First-principles data

According to SevenNet-0 (machine-learned potential), lithium lanthanum double tungstate (I-4) has a volume of 14.0 Å³ per atom.
According to GFN1-xTB (tight binding), copper (under uniaxial strain of +2.4% in the [111] direction) has a volume of 14.0 Å³ per atom. In experiments on unstrained Cu (Fm-3m), the volume is 11.50 Å³/atom (diffraction).
According to r²SCAN, chromium(II) telluride (Fm-3m) has a volume of 23.6 Å³ per atom. In the lab, CrTe (P63/mmc) shows a volume of 21.31 Å³/atom (diffraction).
According to PBE, WPbSi2O8 (Pm) has a volume of 11.7 Å³ per atom.
According to PET-OMAD-S (machine-learned potential), CuIn5Se8 (P-42m) has a volume of 27.2 Å³ per atom.
According to PET-MAD-S 1.6 (machine-learned potential), ordered Sc0.5In0.5N (P4/mmm) (under uniaxial strain of +0.5% in the [001] direction) has a volume of 12.0 Å³ per atom.
At the LDA level, LaCu2Si2 (I4/mmm) (under uniaxial strain of +3% in the [110] direction) shows a volume of 16.5 Å³ per atom.
At the PBE+D3(BJ) level, HfZrNbS6 (P3m1) shows a volume of 20.5 Å³ per atom.
According to SevenNet-l3i5 (machine-learned potential), RuGeO4 (Cmmm) has a volume of 10.4 Å³ per atom.
According to PBEsol, rhombohedral barium titanium oxide (under uniaxial strain of -1.5% in the [0001] direction) has a volume of 12.7 Å³ per atom. Measurements on unstrained BaTiO3 (R3m) find a volume of 12.84 Å³/atom (diffraction).
At the PBEsol level, Ca2TiSnO6 (P4/mmm) shows a volume of 12.2 Å³ per atom.
At the rev-vdW-DF2 level, GeBiSbTe4 (R3m) shows a volume of 31.9 Å³ per atom.
At the r²SCAN level, H3Cu2O3Br (R-3m) shows a volume of 11.0 Å³ per atom.
At the PBE level, CuGaW2O8 (P2) shows a volume of 11.1 Å³ per atom.
At the PET-OMat-S (machine-learned potential) level, TeMoO6 (Pmm2) shows a volume of 14.0 Å³ per atom.
According to PBE, Dy2La5Ni2Bi (P4/mbm) has a volume of 30.2 Å³ per atom.
At the PBEsol level, Sr2RhO2S2 (I4/mmm) shows a volume of 17.1 Å³ per atom.
At the LDA level, Tl2FBr (P4/mmm) shows a volume of 27.8 Å³ per atom.
According to LDA, PbTi2SiO8 (P3m1) has a volume of 23.3 Å³ per atom.
According to PET-OMat-S (machine-learned potential), ordered Mg0.25Zn0.75O (I-42m) (biaxial ε_∥ = -0.75%, (100) plane) has a volume of 12.3 Å³ per atom.
According to PET-OMat-S (machine-learned potential), Pt6GeSi2 (P-6) has a volume of 15.2 Å³ per atom.
According to PBEsol, SnGe3 (P-4m2) (-1% biaxial strain in the (110) plane) has a volume of 25.4 Å³ per atom.
According to r²SCAN, TiCuAl (P3m1) has a volume of 14.6 Å³ per atom.
At the MACE-MPA-0 (machine-learned potential) level, ZnCNi3 (Pm-3m) (biaxial ε_∥ = +2%, (001) plane) shows a volume of 10.9 Å³ per atom.
At the PBEsol level, beta-SbO2 (C2/c) (+1.5% uniaxial strain along [100]) shows a volume of 12.9 Å³ per atom. Experiment gives unstrained SbO2 (C2/c) a volume of 12.66 Å³/atom (diffraction).
At the PBE level, ordered Sn0.125Si0.875C (R3m) (under uniaxial strain of +2% in the [11-20] direction) shows a volume of 11.3 Å³ per atom.
At the MACE-MPA-0 (machine-learned potential) level, Mo3Ir (Pm-3n) shows a volume of 15.2 Å³ per atom.
At the GFN1-xTB (tight binding) level, W6ZnSiSe6 (P-6) shows a volume of 19.9 Å³ per atom.
According to r²SCAN, TiTaMo2 (P4/mmm) has a volume of 16.3 Å³ per atom.
According to optB86b-vdW, ordered Li3P0.5As0.5 (P-6m2) has a volume of 15.3 Å³ per atom.
At the r²SCAN level, GdIr3 (Pm-3m) shows a volume of 16.6 Å³ per atom.
At the PET-OMat-S (machine-learned potential) level, ordered HgS0.8Se0.2 (R3m) (at a pressure of 6 GPa) shows a volume of 25.1 Å³ per atom.